According to DFT (PBE), orthorhombic Nb1 Ru4 Ta3 (Pmmm, #47) (at p = 6 GPa) has an electronic density of states near the Fermi level (within about 0.2 eV) of 0.845 states/eV per atom.
At the DFT (PBEsol) level, NiAs-type vanadium monophosphide shows a volume of 13 Å3/atom. Measurements on it find a volume of 13.62 Å³/atom (diffraction).
According to vdW-DF-cx, orthorhombic Au1 Hg1 Pb8 (C222, #21) (+1.5% biaxial strain parallel to (010)) (remark: doubtful) has a density of states at the Fermi level of 0.456 states/eV per atom.
At the CHGNet 0.3.0 (machine-learned potential) level, tetragonal Ag1 Zr2 (I4/mmm, #139) (remark: doubtful: it relaxed to a cell whose proportions differ from the given one's by over 8%) shows a volume of 21 Å3/atom. In experiments on it, the volume is 21.08 Å³/atom (diffraction).